* Hf2ZrSe6 (C2/m, no. 12), sheet, 1L: DFT (LDA) (remark: doubtful: it includes the strain energy of another functional's geometry) cleavage energy Ecl 0.29 J/m^2
* MoSSe (P3m1): DFT (LDA) computed widest gap in the density of states around EF 0.480 eV, computed electronic gap between occupied and empty levels 0.480 eV; vs lab value: MoSSe (P3m1): optical gap = 1.78 eV (film, 1 layer, 0 K, photoluminescence of the neutral exciton)
* Al8As7Sb (C2): hybrid DFT (HSE06) computed widest gap in the density of states around EF 1.919 eV, computed electronic gap between occupied and empty levels 1.919 eV
* Mg2CdHg2S5 (I-4m2, no. 119): SevenNet-l3i5+D3(BJ) (machine-learned potential) V/N 24.3 Å³ per atom
* HfZrTiSiO8 (Imm2, no. 44): DFT (PBE) electron band mass 1.34 m_0
* Li2MgBi (P4/mmm), Pb substituting for Bi, 1 in 8: PET-OMat-S (machine-learned potential) substitution energy 0.48 eV
* Heusler Co2MnGa (Fm-3m), (110) surface, 8.1 Å film: DFT (PBE) mean nearest-neighbour distance 2.436 Å, vertical distance between the film's topmost and bottommost nuclei 6.355 Å, smallest interatomic separation 2.393 Å
* TaNbC2, (110) film, about 11 Å thick ({100} on the underlying cubic axes), with W for the outermost Nb: DFT (PBEsol) (remark: doubtful) electronic density of states near the Fermi level (within about 0.2 eV) 0.362 states/eV per atom
* SnSSe (Imma, no. 74), (110) face, 10.6 Å thick layer: DFT (PBEsol) surface energy γ 0.34 J/m^2
* W2MoSi6 (C2/m), (100) surface, 7.8 Å film: RPBE vacuum work function 4.33 eV
* W4S3O5, neutral missing sulfur atom (VS) (site 1 of 2) in a sheet, 36 atoms per supercell: DFT (LDA) (remark: doubtful) electron affinity (EA) 4.67 eV
* Ga4AlAs5 (R3m, no. 160), zinc incorporated on the gallium sublattice (ZnGa) (site 1 of 4), 1 in every 12 substituted: DFT (PBE) computed widest gap in the density of states around EF 0.333 eV, computed electronic gap between occupied and empty levels 0.000 eV; vs lab value: Al0.2Ga0.8As (alloy, F-43m): band gap = 1.76 eV (film, low temperature, -400 mV bias, photocurrent onset)
* HfZrCN (R3m, no. 160), (11-20) face, 8.1 Å thick layer: DFT (PBE) electronic density of states near the Fermi level (within about 0.2 eV) 0.252 states/eV per atom
* IrCu (P-6m2, no. 187), (11-20) face, 6.6 Å thick layer: DFT (LDA) vacuum work function 5.06 eV
* Ni2Al5 (C2/m): DFT (PBEsol) cell parameter a 9.045 Å, unit-cell edge length b 3.864 Å, c 5.613 Å
* TiTaSi4 (P-1, no. 2): DFT (PBE) cell parameter a 3.553 Å, unit-cell edge length b 7.142 Å, c 7.191 Å
* Cd3Br4Cl2 (P-1): r²SCAN+D3(BJ) computed bandgap 3.49 eV
* Cd2SeTe (P3m1, no. 156), (11-20) face, 8.9 Å thick layer: PET-OMat-S (machine-learned potential) surface energy γ 0.16 J/m^2
* indium(III) antimonide, (110) face, 9.2 Å thick layer: MS2 (remark: doubtful: it includes the strain energy of another functional's geometry) surface energy γ 0.45 J/m^2
* InGaAl2Sb4 (I-42m, no. 121): DFT (LDA) computed widest gap in the density of states around EF 0.591 eV, computed electronic gap between occupied and empty levels 0.591 eV
* Fe2CoPt (Immm, no. 71): DFT (LDA) net magnetization 1.90 μ_B/atom
* tricobalt tetrasulfide (I41/amd, no. 141), neutral oxygen at an interstitial site (O_i), 28 atoms per supercell: DFT (PBEsol) electronic density of states near the Fermi level (within about 0.4 eV) 0.570 states/eV per atom
* rock-salt sodium hydride, (110) face, 8.5 Å thick layer: DFT (LDA) electron affinity (EA) 1.47 eV
* Ge2PBr (Pmn21, no. 31), sheet, 1L: DFT (PBE) computed bandgap 1.20 eV
* tin(IV) sulfide (I-42d, no. 122): HSE06@PBE computed bandgap 2.85 eV; vs lab value: SnS2 (hexagonal, P-3m1): band gap = 2.3 eV
* PtNiGeSi (Pmn21, no. 31), (100) face, 7.1 Å thick layer: DFT (r2SCAN) (remark: doubtful: it includes the strain energy of another functional's geometry) surface energy γ 1.59 J/m^2
* In3AlP4 (Amm2, no. 38): DFT (LDA) directionally averaged hole effective mass (harmonic mean) 0.182 m_0
* NiCu2, (010) film, thickness ~11 Å, Ag replacing the outermost Cu atoms: DFT (PBEsol) vacuum work function 4.80 eV
* TiCrO4 (Cmmm, no. 65), (010) face, 9.7 Å thick layer: DFT (PBE) mean nearest-neighbour distance 1.888 Å, vertical distance between the film's topmost and bottommost nuclei 8.853 Å, smallest interatomic separation 1.799 Å
* rhombohedral antimony triselenide, sheet, 1L: PBE+D4 electron affinity (EA) 4.79 eV; vs lab value: Sb2Se3 (Pnma): electron affinity = 4.15 eV
* fluorite-type cobalt disilicide, bismuth incorporated on the silicon sublattice (BiSi), 1 in every 16 substituted: r²SCAN+SOC substitution energy 3.52 eV
* Mn3Sn (P63/mmc, no. 194), (0001) face, 4.3 Å thick layer: DFT (PBE) vacuum work function 4.25 eV